DFT results

## V4CuAgGa2 (space group Pm, No. 6)
DFT-PBEsol results
electronic density of states near the Fermi level (within about 0.2 eV): 0.658 states/eV per atom

## Ta2IrNi8 (space group C2/m), -0.75% biaxial strain in the (001) plane
DFT-r2SCAN results
electronic density of states near the Fermi level (within about 0.4 eV): 0.969 states/eV per atom
energy difference ΔE with respect to the unstrained lattice: 1.651 meV/atom
average in-plane stress (σxx + σyy)/2 (tensile > 0): -2.944 GPa

## Pt4Cd3Al (space group I4/mmm, No. 139), on the lattice of Pt4Zn3Al
DFT-HSE06 results
electronic density of states near the Fermi level (within about 0.2 eV): 0.181 states/eV per atom
G_VRH: 104.2 GPa
E_Hill: 282.1 GPa
stiffness matrix element C11: 423.6 GPa
stiffness matrix element C12: 253.3 GPa
stiffness matrix element C13: 283.9 GPa

## SnO (space group P-62m, No. 189)
DFT-HSE06 results
calculated band-gap energy: 0.00 eV
experimental value: SnO (P4/nmm): band gap 0.7 eV (indirect, optical absorption)

## LaCu5 (space group F-43m, No. 216)
PET-OMAD-S (machine-learned potential) results
longitudinal wave velocity of the polycrystalline aggregate: 4.169 km/s
polycrystalline transverse sound velocity: 1.954 km/s
elastic Debye temperature θD: 266.4 K
experimental value: LaCu5 (Haucke compound, P6/mmm): Debye temperature 258.9 K (polycrystal, calorimetric, low-temperature calorimetry)

## ScNi2Cd (space group Fm-3m, No. 225), on the lattice of ScPd2Cd
r2SCAN+SOC results
net magnetization: 0.16 μ_B/atom

## PbCaSn2O6 (space group P4/mmm, No. 123)
DFT-HSE06 results
E_f: -1.78 eV per atom

## MoIr5 (space group Cmmm)
DFT-r2SCAN results
electronic density of states near the Fermi level (within about 0.2 eV): 0.671 states/eV per atom

## Mg2AgO6Br (space group R3), on the lattice of Mg2AgO6I
DFT-HSE06 results
calculated band-gap energy: 0.00 eV

## MgCdRh8Zn4Ge2 (space group I4/mmm)
optPBE-vdW results
volume: 14.5 Å^3/atom

## Ba2CoCuN2 (space group Pmmm, No. 47)
PET-OMat-S (machine-learned potential) results
G_VRH: 35.28 GPa
E_Hill: 92.87 GPa
ω_max(Γ) of the simulation cell: 701.8 cm-1
Poisson's ratio (Voigt–Reuss–Hill average): 0.316
longitudinal wave velocity of the polycrystalline aggregate: 4.654 km/s
polycrystalline transverse sound velocity: 2.414 km/s

## Cs2BaO2 (space group P-1)
DFT-r2SCAN results
electron effective mass m*: 0.45 m0

## Ti5CuAl4 (space group P4/mmm, No. 123)
EAM (force field) results
lowest ω_opt(Γ) (< 0 if imaginary): 42.92 cm-1

## MnFePtNi5 (space group Amm2, No. 38), on the lattice of MnFeCoNi5
r2SCAN+rVV10 results
electronic density of states near the Fermi level (within about 0.2 eV): 0.434 states/eV per atom
DOS spin polarization near EF: -37.26 %
maximum local spin moment: 3.587 μ_B

## MgZn3Se4 (space group P-43m)
PET-OMAD-S (machine-learned potential) results
remark: without LO-TO splitting
highest Γ-point phonon frequency: 296 cm-1

## rhombohedral KNbO3 (space group R3m)
MACE-MPA-0 (machine-learned potential) results
compression modulus: 95 GPa
experimental value: KNbO3 (Amm2): bulk modulus 142 GPa (high-pressure X-ray diffraction)